DFT results

[PBEsol] tetragonal Sb2Ti5W (P-4m2, #115): atomic volume = 17 Å³/atom
[r2SCAN] BaSrIn2N2 (Imma) (remark: without LO-TO splitting): highest Γ-point phonon frequency = 593 cm^-1
[SevenNet-l3i5 (machine-learned potential)] trigonal AgGeH6Tl (P312, #149): minimum optical phonon frequency ω_min at the Γ point (imaginary modes negative) = -96.55 cm^-1
[HSE06] Mg4GeS5 (I4) (remark: doubtful: it includes the strain energy of another functional's geometry): formation energy per atom = -1.3 eV/atom
[MACE-MPA-0+D3(BJ) (machine-learned potential)] SrAl2Te2Se2 (Pnc2): atomic volume = 29 Å³/atom
[r2SCAN+D3(BJ)] SrBaMgPAs (Cmc21): CBM effective mass = 0.48 m₀
[PBEsol] CrB-type YGe (Cmcm), +3.6% shear strain between [010] and [100]: calculated energy gap = 0.0 eV [experimental value: unstrained YGe (Cmcm): band gap = 0 eV (metallic, no gap)]
[PBEsol] cubic SiZr (Fm-3m, #225): atomic volume = 19 Å³/atom [experimental value: SiZr (Cmcm): volume = 17.49 Å³/atom (diffraction)]
[PBEsol+DMFT] tetragonal AuPd3 (I4/mmm, #139): calculated energy gap = 0.0 eV
[SOGGA11] orthorhombic BaScZn4 (Pmmm, #47): N(E) within ~0.2 eV of E_F = 0.792 states/eV per atom
[r2SCAN] In2GaNSb2 (P3m1), -1.5% biaxial strain in the (11-20) plane: out-of-plane strain normal to (11-20) = 1.401 %
[r2SCAN+rVV10] tetragonal GaNiTi2 (P4/mmm, #123), with the lattice vectors of Sc2NiGa: magnetic moment per atom = 0.6 μB/atom
[PBEsol] Sr2CN2F2 (P-3m1): formation energy per atom = -2.2 eV/atom
[LAK] orthorhombic AsNbP2Ta2 (Amm2, #38), under uniaxial strain of -2% in the [001] direction: N(E) within ~0.2 eV of E_F = 0.144 states/eV per atom
[PBEsol] hexagonal Li3P (P63/mmc): calculated smallest valence-to-conduction band gap at the same k-point = 2.043 eV
[r2SCAN] WInO4 (P21/c), -3.6% uniaxial strain along [100]: N(E) within ~0.4 eV of E_F = 0.399 states/eV per atom, ΔE vs. the undeformed cell = 7.228 meV per atom, uniaxial stress (+ tensile, − compressive) = -5.244 GPa